Simulation summary

Task: estimate the LDA result for rhombohedral BrIPb (space group R-3m, #166) (at a pressure of 3 GPa) (remark: without LO-TO splitting).
Answer: highest-frequency Γ mode without LO–TO splitting 157 cm-1

Q: What does PET-OMat-S (machine-learned potential) give for tetragonal Au4Li (space group I4/mmm, #139) (remark: without LO-TO splitting)?
A: The highest-frequency Γ mode without LO–TO splitting is 375 cm-1.

Task: estimate the r2SCAN result for Ge3Si7 (space group R3m) (remark: without LO-TO splitting).
Answer: highest-frequency Γ mode without LO–TO splitting 500 cm-1
In experiments on Ge3Si7 (alloy, Fd-3m), the highest zone-centre phonon is 499 cm⁻¹ (film, Raman).

Q: What does r2SCAN give for hexagonal CuS (space group P63mc, #186) (remark: without LO-TO splitting)?
A: The highest-frequency Γ mode without LO–TO splitting is 327 cm-1.
Experimentally, CuS (P63/mmc) has a highest zone-centre phonon of 475 cm⁻¹ (film, Raman spectroscopy).

Q: What does HSE06+D3 give for orthorhombic BiF3 (space group Cmcm, #63) (remark: without LO-TO splitting)?
A: The highest-frequency Γ mode without LO–TO splitting is 427 cm-1.

Task: estimate the PBEsol result for Hf2ZrAlC4 (space group Pmmm) (remark: without LO-TO splitting).
Answer: highest-frequency Γ mode without LO–TO splitting 684 cm-1

Task: estimate the PET-OMat-S (machine-learned potential) result for trigonal Ni2Pt3Ru (space group P3m1, #156) (lattice fixed to that of RuCo3Ni2) (remark: without LO-TO splitting).
Answer: highest-frequency Γ mode without LO–TO splitting 416 cm-1

Q: What does PBEsol give for tetragonal OTeZr (space group P4/nmm, #129) (remark: without LO-TO splitting)?
A: The highest-frequency Γ mode without LO–TO splitting is 541 cm-1.

Task: estimate the r2SCAN result for trigonal CsF6KPb (space group P312, #149) (remark: without LO-TO splitting).
Answer: highest-frequency Γ mode without LO–TO splitting 499 cm-1

Task: estimate the rVV10 result for monoclinic Hf2S2Se4V (space group C2, #5) (remark: without LO-TO splitting).
Answer: highest-frequency Γ mode without LO–TO splitting 308 cm-1

Task: estimate the r2SCAN result for AlCTa2 MAX phase (under biaxial strain of -3% in the (11-20) plane) (remark: without LO-TO splitting).
Answer: highest-frequency Γ mode without LO–TO splitting 724 cm-1

Q: What does HSE06 give for trigonal Al2Ga2N3P (space group P3m1, #156) (+1.6% (0001) biaxial strain, out-of-plane dimension fixed) (remark: without LO-TO splitting)?
A: The highest-frequency Γ mode without LO–TO splitting is 741 cm-1.

Task: estimate the PBEsol result for tetragonal AlCu2LaMg (space group I-4m2, #119) (remark: without LO-TO splitting).
Answer: highest-frequency Γ mode without LO–TO splitting 295 cm-1

Q: What does r2SCAN give for tetragonal AgCa2In (space group P4/mmm, #123) (remark: without LO-TO splitting)?
A: The highest-frequency Γ mode without LO–TO splitting is 173 cm-1.

Q: What does PBEsol give for monoclinic O8Sc3Y (space group Cm, #8) (remark: without LO-TO splitting)?
A: The highest-frequency Γ mode without LO–TO splitting is 931 cm-1.

Q: What does PBEsol give for trigonal AlGa5N6 (space group P3m1, #156) (remark: without LO-TO splitting)?
A: The highest-frequency Γ mode without LO–TO splitting is 772 cm-1.

Q: What does SevenNet-0 (machine-learned potential) give for tetragonal Cl4Cs2Yb (space group I4/mmm, #139) (at a pressure of 1.5 GPa) (remark: without LO-TO splitting)?
A: The highest-frequency Γ mode without LO–TO splitting is 248 cm-1.

Task: estimate the rVV10 result for rhombohedral AgCN (space group R3m, #160) (remark: without LO-TO splitting).
Answer: highest-frequency Γ mode without LO–TO splitting 2156 cm-1
In the lab, it shows a highest zone-centre phonon of 2164 cm⁻¹ (powder, infrared spectroscopy).

Task: estimate the PET-OMat-S (machine-learned potential) result for orthorhombic Si2TaTi (space group Pmc21, #26) (remark: without LO-TO splitting).
Answer: highest-frequency Γ mode without LO–TO splitting 447 cm-1

Task: estimate the PET-OMat-S (machine-learned potential) result for tetragonal CGa2Ru2Y (space group P4/mmm, #123) (remark: without LO-TO splitting).
Answer: highest-frequency Γ mode without LO–TO splitting 484 cm-1

Q: What does PBEsol give for trigonal LaMgNi2Zn2 (space group P-3m1, #164) (remark: without LO-TO splitting)?
A: The highest-frequency Γ mode without LO–TO splitting is 274 cm-1.

Task: estimate the r2SCAN result for trigonal CrF6Sr (space group P312, #149) (remark: without LO-TO splitting).
Answer: highest-frequency Γ mode without LO–TO splitting 623 cm-1

Q: What does PBEsol give for Li2ThPbSe4 (space group P2/m) (remark: without LO-TO splitting)?
A: The highest-frequency Γ mode without LO–TO splitting is 241 cm-1.

Q: What does PET-MAD-S 1.6 (machine-learned potential) give for monoclinic Ge3MoSiTi (space group C2, #5) (-2.25% (010) biaxial strain, out-of-plane dimension fixed) (remark: without LO-TO splitting)?
A: The highest-frequency Γ mode without LO–TO splitting is 380 cm-1.